DFT results

Q: What does PBE give for Na8OF3 (space group R-3m)?
A: The volume is 20.9 Å3/atom.

Q: What does r²SCAN give for L12 Tl3Y?
A: The density ρ is 11.01 g/cm^3, the decomposition energy (negative if stable) is -24 meV per atom, the cohesive energy (E_coh) is 2.89 eV per atom and the electronic DOS g(E_F) is 0.49 per eV per atom.

Q: What does r²SCAN give for Pb2Li (space group I41/amd)?
A: The flat-surface solar absorptance is 22 %, the −ε_1/ε_2 at 300 nm is 1.25, the R(300 nm) is 63 % and the visible light transmittance of a film 10 nm thick is 20 %.

Q: What does Boltzmann transport at a constant relaxation time (r2SCAN's bands fitted to HSE06's, with spin-orbit coupling) give for ordered ZnTe0.2Se0.8 (space group I-4m2) (temperature: 600, bands: hse06, doping: 19)?
A: The Seebeck coefficient at 600 K and a hole concentration of 10¹⁹ cm⁻³ in the constant relaxation time approximation is 378 uV/K, the conductivity mass of holes (p = 10¹⁹ cm⁻³, T = 600 K) is 0.79 m0, the complexity factor at 600 K under 10¹⁹ cm⁻³ hole doping is 1.3, the peak thermoelectric power factor (PF) for holes at 600 K with a constant relaxation time of 10 fs is 34.4 μW/(cm K²), the maximum p-type power factor along the best axis at 600 K (τ = 10 fs) is 50.2 μW/(cm K²) and the p-type power factor anisotropy at 600 K (best-axis peak over worst-axis value at the same doping) is 18.7.

Q: What does r2SCAN+rVV10 give for NaSH (space group P63mc)?
A: The lowest zone-centre optical mode frequency is -222 cm^-1 and the highest Γ-point phonon frequency including LO–TO splitting is 2680 cm^-1.

Q: What does r2SCAN, of the electrons alone, at long wavelengths give for ZrPbBa2O6 (space group R32)?
A: The refractive index is 2.234 and the linear birefringence is 0.030.

Q: What does r²SCAN give for Cu3P (copper(I) phosphide) (space group Pm-3m)?
A: The volume is 20.4 Å3/atom.
In experiments on Cu3P (P63cm), the volume is 12.61 Å³/atom (diffraction).

Task: estimate the r²SCAN result for RbCu2VS4 (space group Ama2).
Answer: ω_max(Γ) without LO-TO splitting 484 cm^-1, ν (strongest Raman line) 401 cm^-1, absolute Raman efficiency of the dominant line at wavenumbers greater than 50 cm⁻¹ 1769.0 10⁻⁹ per cm and steradian, total Raman dS/dΩ (non-LO modes with ω > 50 cm⁻¹) 5053.0 10⁻⁹ per cm and steradian and area fraction of the most intense Raman band among all bands above 50 cm⁻¹ (excluding longitudinal modes) 35 %

Q: What does HSE06 give for LiNb3O8 (lithium triniobate) (space group P-62m)?
A: The volume is 10.9 Å3/atom.
In experiments on LiNb3O8 (P21/c), the volume is 11.39 Å³/atom (diffraction).

Task: estimate the r²SCAN result for ordered Cs0.5Rb0.5Sn2 (space group F-43m).
Answer: density ρ 5.68 g/cm^3, decomposition energy (negative if stable) 162 meV per atom, cohesive energy (E_coh) 2.54 eV per atom and electronic DOS g(E_F) 0.56 per eV per atom

Q: What does isotropic Eliashberg theory in PBEsol give for AlZn3 (space group Pm-3m)?
A: The superconducting transition temperature from isotropic Eliashberg theory is 0.8 K.

Q: What does r2SCAN+rVV10 give for GaSe (gallium selenide) (space group C2/m)?
A: The density ρ is 4.70 g/cm^3, the decomposition energy (negative if stable) is 28 meV per atom and the cohesive energy (E_coh) is 3.52 eV per atom.
In experiments on GaSe (hexagonal, layered), the density is 5.03 g/cm³.

Q: What does r²SCAN give for IrRuO4 (space group Cmmm)?
A: The net magnetization is 0.00 Bohr magnetons per atom.

Q: What does r²SCAN give for Ag3KS2 (space group P-3m1)?
A: The r2SCAN electronic dielectric constant is 4.36.

Q: What does r2SCAN+rVV10 give for LiRaCl3 (space group P4/mbm)?
A: The decomposition energy (negative if stable) is 4 meV per atom.

Q: What does r²SCAN give for AlZr2 (space group I4/mcm)?
A: The density ρ is 5.51 g/cm^3, the decomposition energy (negative if stable) is 47 meV per atom, the cohesive energy (E_coh) is 5.35 eV per atom and the electronic DOS g(E_F) is 0.94 per eV per atom.
In the lab, AlZr2 (phase not stated) shows a density of 5.654 g/cm³ (X-ray density).

Task: estimate the a thermal average over PBEsol's bands (fitted to HSE06's) result for CsCl-type rubidium hydride (carriers: holes).
Answer: valence-band conductivity effective mass based on HSE06 bands 0.551 m0

Q: What does an independent-particle absorption spectrum (r2SCAN, shifted to HSE06's gap) give for Zr3Al4Zn3N10 (space group R3m) (gap: HSE06, wavelength: 589, thickness: 500)?
A: The computed energy of the absorption threshold above the fundamental gap is 1.08 eV, the real part of the complex refractive index at 589 nm is 2.56 and the Δn at 589 nm is 0.092.

Task: estimate the DD-r2SCANH result for Li2CN2 (lithium cyanamide) (space group R-3m).
Answer: bandgap difference (lowest direct − fundamental, DD-r2SCANH) 0.34 eV

Task: estimate the r²SCAN result for Mg2IrH7 (space group Fm-3m).
Answer: density ρ 5.60 g/cm^3 and cohesive energy (E_coh) 2.91 eV per atom

Q: What does r2SCAN+rVV10 give for BaB4O7 (barium tetraborate) (space group R-3)?
A: The formation energy per atom is -2.73 eV per atom.

Q: What does HSE06 give for GaZn2CuS4 (space group I-4)?
A: The computed lowest direct bandgap is 2.46 eV, the density ρ is 4.19 g/cm^3 and the decomposition energy (negative if stable) is 5 meV per atom.

Q: What does r²SCAN give for InMg2Li2 (space group I4/m)?
A: The volume is 19.7 Å3/atom.

Q: What does HSE06 give for TlNi2Se3 (space group R-3m)?
A: The computed lowest direct bandgap is 0.83 eV.